Calculated properties

| compound | symmetry | case | method | remark | computed band gap [eV] | measured |
|---|---|---|---|---|---|---|
| rutile SnO2 | - | -3.6% (100) biaxial strain | PBEsol | - | 1.4 | unstrained SnO2 (P42/mnm): band gap 3.47 eV (298 K) |
| Ag2HgI4 | I-42m, tetragonal | - | HSE06 | - | 2.3 | Ag2HgI4 (I-4): band gap 2.45 eV (nanostructure, diffuse reflectance) |
| CdAg | P4/mmm, tetragonal | - | AM05 | - | 0.0 | CdAg (Pm-3m): band gap 0 eV (metallic, no gap) |
| GeC | R-3m, rhombohedral | -1% (0001) biaxial strain | HSE06 | - | 1.1 | - |
| TeS | P1, triclinic | - | LDA | - | 0.6 | - |
| GaAl2P3 | P3m1 | -1.2% biaxial strain in the (0001) plane | DD-RSH-CAM | - | 2.2 | - |
| Mo4CoNb | Cmm2, orthorhombic | +0.8% (001) biaxial strain | LDA | - | 0.0 | - |
| B11 AuTi | - | - | MS-PBEl | - | 0.0 | - |
| Bi2Sr2Ba | P-3m1, trigonal | in the BaSr2Sb2 lattice | revPBE0 | - | 2.1 | - |
| MgZn5Se2Te4 | P3m1 | - | DD-RSH-CAM | - | 2.1 | - |
| InGa4N5 | R3m | - | HSE06 | - | 1.8 | In0.20Ga0.80N (alloy, P63mc): band gap 2.4 eV (film, 298 K, n-type, corrected for Fermi energy using interpolated electron mass, resonant Raman scattering) |
| In5PAs4 | I-4m2, tetragonal | -1.2% (001) biaxial strain | HSE06 | doubtful: the k-mesh, or the interpolation on it, may be too coarse | 0.6 | - |
| GaInMg6Sr | P4mm, tetragonal | - | HSE06 | - | 0.0 | - |
| PtN2 | Pa-3, cubic | +1.6% (001) biaxial strain | GW (G0W0 from r²SCAN) | - | 1.8 | - |
| Au2P2TeSe3 | P1, triclinic | - | BEEF-vdW | - | 0.0 | - |
| FeCeGe3 | I4mm, tetragonal | - | rev-vdW-DF2 | - | 0.0 | band gap 0 eV (BaNiSn3 type, a metal, no gap) |
| Al6P3As2Sb | P3m1, trigonal | in the Ga6P3As2Sb lattice | SCAN0 | - | 1.8 | - |
| Sn4PbSeTe4 | I4mm, tetragonal | - | HSE06 | - | 0.3 | - |
| ZrSc2Zn | P4/mmm, tetragonal | - | HSE06 | - | 0.0 | - |
| Pd2SrBaP2 | P-3m1, trigonal | - | revTPSS | - | 0.0 | - |
| SnTe | R3m, rhombohedral | - | HSE06 | - | 0.5 | SnTe (Fm-3m): band gap 0.2 eV |
| YTlTe2 | R3m, rhombohedral | - | vdW-DF3-opt1 | - | 0.3 | - |
| Ba5Se4Te | Immm, orthorhombic | - | DD-r²SCANH | - | 3.2 | - |
| Sr2NaO6I | R-3, rhombohedral | - | PBEsol+D3(BJ) | - | 2.9 | - |
| HfAg3NaSe4 | P-43m, cubic | - | GW (G0W0 from HSE06) | - | 2.4 | - |
| NaIrF6 | R-3 | +3% uniaxial strain along [1-100], other dimensions held | HSE06 | - | 1.8 | - |
| AlPS2Se2 | P1, triclinic | - | QSGW | - | 3.6 | - |
| Ti3Si4C7 | R3m, rhombohedral | - | DD-r²SCANH | - | 1.5 | - |
| SnAg2BeSe4 | I-4, tetragonal | - | HSE06 | - | 1.4 | - |
| KIrO2 | P63/mmc | - | LDA | - | 1.5 | - |
| Cu2PtHf | P4/mmm, tetragonal | - | BLYP | - | 0.0 | - |
| YNiAl2 | P4/mmm | - | r2SCAN | - | 0.0 | - |